| Formula | Symmetry | System | Theory | Remark | Result | lab value |
|---|---|---|---|---|---|---|
| cubic scandium fluoride | - | - | PET-MAD-S 1.6 (machine-learned potential) | - | Hill shear modulus 42.37 GPa; Hill-averaged Young's modulus 110.7 GPa; second-order elastic constant C11 246.6 GPa; second-order elastic constant C12 19.57 GPa; second-order elastic constant C44 18.71 GPa; Poisson's ratio (Voigt–Reuss–Hill average) 0.306 | - |
| HgZn₅STe₅ | P3m1 | - | Stillinger-Weber (force field) | - | Hill shear modulus 21.05 GPa; Hill-averaged Young's modulus 56.35 GPa; second-order elastic constant C11 86.22 GPa; second-order elastic constant C12 45.99 GPa; second-order elastic constant C13 41.59 GPa; second-order elastic constant C33 93.11 GPa | - |
| molybdenum diphosphide | C2/m | - | SevenNet-0 (machine-learned potential) | - | Hill shear modulus 44.91 GPa; Hill-averaged Young's modulus 124.1 GPa | - |
| Ga₃AsSb₂ | Imm2 | - | PET-MAD-S 1.6 (machine-learned potential) | - | Hill shear modulus 33.49 GPa; Hill-averaged Young's modulus 83.09 GPa; Poisson's ratio (Voigt–Reuss–Hill average) 0.241; estimated Vickers hardness (empirical correlation) 5.056 GPa; polycrystalline longitudinal sound velocity 4.238 km/s; polycrystalline shear wave velocity 2.477 km/s | - |
| NaMgSb | P4/nmm | - | PET-OMat-S (machine-learned potential) | - | Hill shear modulus 14.19 GPa; Hill-averaged Young's modulus 36.13 GPa; second-order elastic constant C11 57.15 GPa; second-order elastic constant C12 8.09 GPa; second-order elastic constant C13 15.33 GPa; second-order elastic constant C33 47.29 GPa | - |
| AgScF₄ | R3̄m | - | SevenNet-0 (machine-learned potential) | - | Hill shear modulus 13.01 GPa; Hill-averaged Young's modulus 36.86 GPa; second-order elastic constant C11 100.9 GPa; second-order elastic constant C12 81.28 GPa; second-order elastic constant C13 52.35 GPa; second-order elastic constant C33 95.04 GPa | - |
| Co₃Pd | P3̄m1 | - | MEAM (force field) | - | Hill shear modulus 85.48 GPa; Hill-averaged Young's modulus 226.8 GPa; second-order elastic constant C11 333.8 GPa; second-order elastic constant C12 161.5 GPa; second-order elastic constant C13 150.1 GPa; second-order elastic constant C33 372.9 GPa | - |
| TaNb₂C₃ | P3̄m1 | - | MACE-MPA-0 (machine-learned potential) | - | Hill shear modulus 190.8 GPa; Hill-averaged Young's modulus 484.0 GPa; second-order elastic constant C11 592.1 GPa; second-order elastic constant C12 209.1 GPa; second-order elastic constant C13 245.4 GPa; second-order elastic constant C33 554.1 GPa | - |
| Ni6GeSi5 | Pmm2 | - | PET-OMat-S (machine-learned potential) | doubtful: it relaxed to a cell whose proportions differ from the given one's by over 8% | Hill shear modulus 52.05 GPa; Hill-averaged Young's modulus 141.5 GPa | - |
| zinc-blende GaSb | F-43m | - | DFT-LDA | - | Hill shear modulus 34.60 GPa; Hill-averaged Young's modulus 86.09 GPa; second-order elastic constant C11 88.81 GPa; second-order elastic constant C12 39.66 GPa; second-order elastic constant C44 43.52 GPa; Poisson's ratio (Voigt–Reuss–Hill average) 0.244 | shear modulus 34.2 GPa (isotropic average of measured elastic constants), Young's modulus 76 GPa (cubic, 298 K), C11 88.3 GPa (300 K), C12 40.26 GPa (zincblende, 298 K), C44 43.22 GPa (single crystal, 300 K), Poisson's ratio 0.3 (sphalerite) |
| PTaO₄ | Cmmm | - | MACE-MPA-0+D3(BJ) (machine-learned potential) | - | Hill shear modulus 84.84 GPa; Hill-averaged Young's modulus 217.9 GPa; Poisson's ratio (Voigt–Reuss–Hill average) 0.284; polycrystalline longitudinal sound velocity 6.063 km/s; polycrystalline shear wave velocity 3.330 km/s; θD from the mean sound velocity 513.3 K | - |
| TiHfCN | P4/mmm | - | MACE-MPA-0 (machine-learned potential) | - | Hill shear modulus 192.1 GPa; Hill-averaged Young's modulus 467.4 GPa; second-order elastic constant C11 545.2 GPa; second-order elastic constant C12 177.2 GPa; second-order elastic constant C13 114.1 GPa; second-order elastic constant C33 573.1 GPa | - |
| Ga₅P₂As₂Sb | I4̄m2 | - | MACE-MPA-0 (machine-learned potential) | - | Hill shear modulus 35.76 GPa; Hill-averaged Young's modulus 90.89 GPa; second-order elastic constant C11 116.9 GPa; second-order elastic constant C12 29.85 GPa; second-order elastic constant C13 51.00 GPa; second-order elastic constant C33 97.25 GPa | - |
| CoCu | P6₃/mmc | - | EAM (force field) | - | Hill shear modulus 57.70 GPa; Hill-averaged Young's modulus 151.4 GPa; second-order elastic constant C11 234.1 GPa; second-order elastic constant C12 117.1 GPa; second-order elastic constant C13 64.18 GPa; second-order elastic constant C33 248.1 GPa | - |
| BeCdZnTe₃ | P3m1 | - | SevenNet-0+D3(BJ) (machine-learned potential) | - | Hill shear modulus 12.02 GPa; Hill-averaged Young's modulus 33.20 GPa; second-order elastic constant C11 63.77 GPa; second-order elastic constant C12 37.53 GPa; second-order elastic constant C13 34.54 GPa; second-order elastic constant C33 81.21 GPa | - |
| Mn₂SeTe | P6̄m2 | - | PET-OMat-S (machine-learned potential) | - | Hill shear modulus 20.90 GPa; Hill-averaged Young's modulus 51.12 GPa; second-order elastic constant C11 57.70 GPa; second-order elastic constant C12 15.98 GPa; second-order elastic constant C13 17.69 GPa; second-order elastic constant C33 59.03 GPa | - |
| Ru2FeSn | Fm-3m | - | PET-OMat-S (machine-learned potential) | - | Hill shear modulus 83.86 GPa; Hill-averaged Young's modulus 220.6 GPa; second-order elastic constant C11 282.5 GPa; second-order elastic constant C12 157.3 GPa; second-order elastic constant C44 102.0 GPa; Poisson's ratio (Voigt–Reuss–Hill average) 0.315 | - |
| alpha-tin monosulfide | - | - | r2SCAN+rVV10 | - | Hill shear modulus 21.34 GPa; Hill-averaged Young's modulus 52.40 GPa; Poisson's ratio (Voigt–Reuss–Hill average) 0.228; polycrystalline longitudinal sound velocity 3.452 km/s; polycrystalline shear wave velocity 2.051 km/s | shear modulus 23.1 GPa (at room temperature, from the speeds of sound, on a sintered polycrystal), Young's modulus 39.6 GPa (ultrasonic pulse echo), Poisson's ratio 0.37 (ultrasonic pulse echo), longitudinal speed of sound 3715 m/s (ultrasonic pulse echo), transverse speed of sound 1.701 km/s (ultrasonic pulse echo) |
| Pt₂Ni₃Ge₂Si₃ | P3m1 | - | PET-OMat-S (machine-learned potential) | - | Hill shear modulus 13.02 GPa; Hill-averaged Young's modulus 37.60 GPa; second-order elastic constant C11 118.3 GPa; second-order elastic constant C12 107.4 GPa; second-order elastic constant C13 103.0 GPa; second-order elastic constant C33 164.3 GPa | - |
| TiSSe | P3m1 | on the lattice of SnSSe | PBE+D3(BJ) | - | Hill shear modulus 13.06 GPa; Hill-averaged Young's modulus 27.15 GPa; second-order elastic constant C11 58.31 GPa; second-order elastic constant C12 9.73 GPa; second-order elastic constant C13 -3.36 GPa | - |
| AuInSn | Amm2 | - | PET-OMAD-S (machine-learned potential) | - | Hill shear modulus 7.77 GPa; Hill-averaged Young's modulus 22.44 GPa; Poisson's ratio (Voigt–Reuss–Hill average) 0.445; polycrystalline longitudinal sound velocity 2.807 km/s; polycrystalline shear wave velocity 0.884 km/s; θD from the mean sound velocity 104.0 K | - |
| HfTa₂NbN₄ | Cmmm | - | PET-MAD-S 1.6 (machine-learned potential) | - | Hill shear modulus 89.87 GPa; Hill-averaged Young's modulus 241.8 GPa; Poisson's ratio (Voigt–Reuss–Hill average) 0.345; polycrystalline longitudinal sound velocity 5.383 km/s; polycrystalline shear wave velocity 2.617 km/s; θD from the mean sound velocity 394.8 K | - |
| PdCo2NiSi8 | C2/m | - | MACE-MPA-0 (machine-learned potential) | - | Hill shear modulus 43.77 GPa; Hill-averaged Young's modulus 120.6 GPa; Poisson's ratio (Voigt–Reuss–Hill average) 0.378; polycrystalline longitudinal sound velocity 6.625 km/s; polycrystalline shear wave velocity 2.935 km/s; θD from the mean sound velocity 410.9 K | - |
| InGaSb₂ | Ima2 | - | PET-MAD-S 1.6 (machine-learned potential) | - | Hill shear modulus 23.69 GPa; Hill-averaged Young's modulus 60.28 GPa; largest normal-mode wavenumber at the simulation cell's Brillouin-zone center 203.7 cm^-1; configurational energy (R3m ordering taken as zero) -2.327 meV/atom; Poisson's ratio (Voigt–Reuss–Hill average) 0.272; estimated Vickers hardness (empirical correlation) 3.577 GPa | - |